formula & space group & case & method & remark & result & lab value \\
\hline
TiZnGa2 & #123 & +1% [001] uniaxial strain & PBE & - & average DOS within approximately ±0.2 eV of the Fermi level 0.306 states/eV per atom; average electron speed at the Fermi level 6.341 10⁵ m/s; strain energy per atom 0.666 meV per atom; uniaxial stress σ (positive in tension) 1.744 GPa & - \\
AgGaO2 & #156 & - & LDA & doubtful & average DOS within approximately ±0.2 eV of the Fermi level 0.161 states/eV per atom & - \\
AlGa3O6 & #146 & with the lattice vectors of Sc3AlO6 & LDA & - & calculated lowest direct bandgap 2.231 eV & Al0.5Ga1.5O3 (alloy, monoclinic beta, C2/m): band gap = 5.15 eV (film, XPS energy loss onset) \\
galena (PbS) & - & initial structure: rock salt & LDA & doubtful: the gap is so narrow that the bands may be crossed or inverted & calculated bandgap energy 0.1 eV & band gap = 0.41 eV (cubic, 298 K) \\
WTa3 & #123 & - & EAM (force field) & - & elastic modulus C44 101.1 GPa; Voigt-Reuss-Hill Poisson ratio ν_VRH 0.331; longitudinal wave speed cL in a polycrystal 4.335 km s⁻¹; shear sound speed (polycrystalline) 2.177 km s⁻¹; θD from the mean sound velocity 280.9 K & - \\
YSc2N3 & #139 & - & rev-vdW-DF2 & - & cell volume per atom 13 Å³/atom & - \\
Pb2Sn2I7Br & - & atomically thin sheet, isotropic in-plane strain of +4% & HSE06 & - & calculated bandgap energy 2.6 eV & - \\
Cs5Cd2As3 & #139 & - & LDA & - & calculated bandgap energy 0.0 eV & - \\